## rock-salt NbC (Fm-3m), at 2.5 GPa
DFT-PBEsol results
a: 4.439 Å
crystallographic density Dx: 7.970 g/cm³
average nearest-neighbor distance ⟨dNN⟩: 2.219 Å
shortest center-to-vertex distance in the Nb coordination polyhedron: 2.219 Å
longest Nb–X distance (X = first-shell neighbor): 2.219 Å
volume change: -0.765 %
expt.: NbC (NaCl type, Fm-3m) at ambient pressure: a = 4.469 Å (293 K); NbC (face-centred cubic, Fm-3m) at ambient pressure: density = 7.85 g/cm³

## ordered AlP0.5Sb0.5 (P-4m2, tetragonal), +1.5% axial strain in the [001] direction
DFT-PBEsol results
a: 4.081 Å
c lattice constant: 5.901 Å
crystallographic density Dx: 3.492 g/cm³
average nearest-neighbor distance ⟨dNN⟩: 2.474 Å
shortest center-to-vertex distance in the P coordination polyhedron: 2.426 Å
longest P–X distance (X = first-shell neighbor): 2.426 Å

## RuIr (P4/mmm)
DFT-PBEsol results
a: 2.681 Å
c lattice constant: 3.804 Å
crystallographic density Dx: 17.80 g/cm³
average nearest-neighbor distance ⟨dNN⟩: 2.681 Å

## fcc Pb
DFT-PBEsol results
a: 4.935 Å
crystallographic density Dx: 11.45 g/cm³
average nearest-neighbor distance ⟨dNN⟩: 3.489 Å
mean nearest-neighbour (NN) distance of lead for a coordination number of 12: 3.489 Å
expt.: a = 4.949 Å (fcc), density = 11.35 g/cm³ (rolled)

## MgGeN2 (R-3m, rhombohedral), ε_biax = -1.5% in the (0001) plane
DFT-PBEsol results
a: 2.921 Å
c lattice constant: 14.98 Å
crystallographic density Dx: 5.623 g/cm³
average nearest-neighbor distance ⟨dNN⟩: 2.061 Å
shortest center-to-vertex distance in the Ge coordination polyhedron: 2.022 Å
longest Ge–X distance (X = first-shell neighbor): 2.022 Å
expt.: unstrained MgGeN2 (Pna21): density = 4.41 g/cm³ (X-ray density, X-ray powder diffraction)

## CsBr2F (P4/mmm, tetragonal), ε_biax = +1% in the (001) plane
DFT (r2SCAN) results
a: 4.314 Å
c lattice constant: 7.314 Å
crystallographic density Dx: 3.804 g/cm³
average nearest-neighbor distance ⟨dNN⟩: 2.566 Å
shortest center-to-vertex distance in the F coordination polyhedron: 2.471 Å
longest F–X distance (X = first-shell neighbor): 2.471 Å

## WMo2 (I4/mmm, tetragonal)
DFT-PBEsol results
a: 3.138 Å
c lattice constant: 9.423 Å
crystallographic density Dx: 13.45 g/cm³
average nearest-neighbor distance ⟨dNN⟩: 2.718 Å

## ordered Mg0.5Hg0.5S (P-4m2, tetragonal), ε_biax = +1% in the (001) plane
DFT-PBEsol results
a: 4.154 Å
c lattice constant: 5.562 Å
crystallographic density Dx: 5.000 g/cm³
average nearest-neighbor distance ⟨dNN⟩: 2.476 Å
shortest center-to-vertex distance in the Hg coordination polyhedron: 2.550 Å
longest Hg–X distance (X = first-shell neighbor): 2.550 Å

## GaAlAs2 (P3m1), +1.2% uniaxial strain along [0001]
DFT-PBEsol results
a: 4.002 Å
c lattice constant: 6.679 Å
crystallographic density Dx: 4.419 g/cm³
average nearest-neighbor distance ⟨dNN⟩: 2.463 Å
shortest center-to-vertex distance in the As coordination polyhedron: 2.459 Å
longest As–X distance (X = first-shell neighbor): 2.489 Å

## LaPt5 (P6/mmm, hexagonal)
DFT-PBEsol results
a: 5.379 Å
c lattice constant: 4.377 Å
crystallographic density Dx: 16.87 g/cm³
average nearest-neighbor distance ⟨dNN⟩: 2.754 Å
expt.: a = 5.386, c = 4.378 Å (Cu5Ca type)

## Ruddlesden-Popper Ba2SnO4 (I4/mmm, tetragonal), -0.8% axial strain in the [001] direction
DFT-PBEsol results
a: 4.163 Å
c lattice constant: 13.06 Å
crystallographic density Dx: 6.712 g/cm³
average nearest-neighbor distance ⟨dNN⟩: 2.211 Å
shortest center-to-vertex distance in the Sn coordination polyhedron: 2.062 Å
longest Sn–X distance (X = first-shell neighbor): 2.082 Å
expt.: Ba2SnO4 (I4/mmm): density = 6.4 g/cm³ (nanostructure, experimental, nanocrystalline powder, hydrostatic in toluene); unstrained Ba2SnO4 (I4/mmm): a = 4.143 Å (neutron powder diffraction)

## half-Heusler LiZnAs (F-43m, cubic)
DFT-PBEsol results
a: 5.883 Å
crystallographic density Dx: 4.804 g/cm³
average nearest-neighbor distance ⟨dNN⟩: 2.547 Å
mean nearest-neighbour (NN) distance of arsenic for a coordination number of 8: 2.547 Å
expt.: a = 5.92 Å (antifluorite type), density = 4.58 g/cm³ (zincblende)

## Be2C (Fm-3m, cubic), +0.8% axial strain in the [111] direction
DFT-PBEsol results
a: 4.319 Å
crystallographic density Dx: 2.477 g/cm³
average nearest-neighbor distance ⟨dNN⟩: 1.866 Å
shortest center-to-vertex distance in the C coordination polyhedron: 1.866 Å
longest C–X distance (X = first-shell neighbor): 1.882 Å
⟨ε⊥⟩: -0.093 %
expt.: unstrained Be2C (CaF2 type, Fm-3m): a = 4.34 Å; unstrained Be2C (antifluorite, Fm-3m): density = 2.43 g/cm³

## ZnO, +2% axial strain in the [0001] direction
DFT-PBEsol results
a: 3.216 Å
c lattice constant: 5.330 Å
crystallographic density Dx: 5.660 g/cm³
average nearest-neighbor distance ⟨dNN⟩: 1.978 Å
shortest center-to-vertex distance in the Zn coordination polyhedron: 1.978 Å
longest Zn–X distance (X = first-shell neighbor): 1.985 Å
expt.: unstrained ZnO (P63mc): a = 3.25, c = 5.2 Å; unstrained ZnO (zincite, P63mc): density = 5.68 g/cm³ (specific gravity)

## defect chalcopyrite CdIn2Te4 (I-4)
DFT-PBEsol results
a: 6.236 Å
c lattice constant: 12.42 Å
crystallographic density Dx: 5.861 g/cm³
average nearest-neighbor distance ⟨dNN⟩: 2.809 Å
mean nearest-neighbour (NN) distance of indium for a coordination number of 4: 2.812 Å
expt.: a = 6.205, c = 12.41 Å (defect chalcopyrite, 298 K), density = 5.9 g/cm³ (defect chalcopyrite)

## MoVC2 (P-3m1)
DFT-PBEsol results
a: 2.866 Å
c lattice constant: 5.449 Å
crystallographic density Dx: 7.321 g/cm³
average nearest-neighbor distance ⟨dNN⟩: 2.124 Å

## B2 YIn (Pm-3m, cubic)
DFT-PBEsol results
a: 3.705 Å
crystallographic density Dx: 6.651 g/cm³
average nearest-neighbor distance ⟨dNN⟩: 3.209 Å
expt.: a = 3.81 Å (diffraction)

## fcc Sr
DFT-PBEsol results
a: 5.921 Å
crystallographic density Dx: 2.803 g/cm³
average nearest-neighbor distance ⟨dNN⟩: 4.187 Å
expt.: a = 6.06 Å (fcc, 298 K), density = 2.54 g/cm³ (given as specific gravity)

## B2 MgAg (Pm-3m, cubic)
DFT-PBEsol results
a: 3.283 Å
crystallographic density Dx: 6.202 g/cm³
average nearest-neighbor distance ⟨dNN⟩: 2.843 Å
shortest center-to-vertex distance in the Ag coordination polyhedron: 2.843 Å
longest Ag–X distance (X = first-shell neighbor): 2.843 Å
expt.: a = 3.311 Å (diffraction), density = 6.033 g/cm³ (beta', single crystal, 300 K)

## α-NiS (P63/mmc)
DFT-PBEsol results
a: 3.406 Å
c lattice constant: 5.072 Å
crystallographic density Dx: 5.915 g/cm³
average nearest-neighbor distance ⟨dNN⟩: 2.340 Å
expt.: a = 3.42, c = 5.3 Å (β, B8), density = 5.5 g/cm³ (NiAs type)

## KZnSb (P-6m2, hexagonal), ε_biax = +1.5% in the (0001) plane
DFT-PBEsol results
a: 4.555 Å
c lattice constant: 5.283 Å
crystallographic density Dx: 3.958 g/cm³
average nearest-neighbor distance ⟨dNN⟩: 2.996 Å
shortest center-to-vertex distance in the Sb coordination polyhedron: 2.630 Å
longest Sb–X distance (X = first-shell neighbor): 2.630 Å

## B2 YTl
DFT-PBEsol results
a: 3.736 Å
crystallographic density Dx: 9.338 g/cm³
average nearest-neighbor distance ⟨dNN⟩: 3.236 Å
mean nearest-neighbour (NN) distance of thallium for a coordination number of 8: 3.236 Å
expt.: a = 3.751 Å (CsCl type, 298 K)

## HgF2 (Fm-3m)
DFT (r2SCAN) results
a: 5.561 Å
crystallographic density Dx: 9.216 g/cm³
average nearest-neighbor distance ⟨dNN⟩: 2.408 Å
shortest center-to-vertex distance in the F coordination polyhedron: 2.408 Å
longest F–X distance (X = first-shell neighbor): 2.408 Å
expt.: a = 5.54 Å (fluorite type)

## NaCl-type BaSe, at p = 2 GPa
DFT-PBEsol results
a: 6.468 Å
crystallographic density Dx: 5.311 g/cm³
average nearest-neighbor distance ⟨dNN⟩: 3.234 Å
shortest center-to-vertex distance in the Se coordination polyhedron: 3.234 Å
longest Se–X distance (X = first-shell neighbor): 3.234 Å
volume change: -4.397 %
expt.: BaSe (cubic, Fm-3m) at ambient pressure: a = 6.633 Å, density = 5.02 g/cm³ (298 K)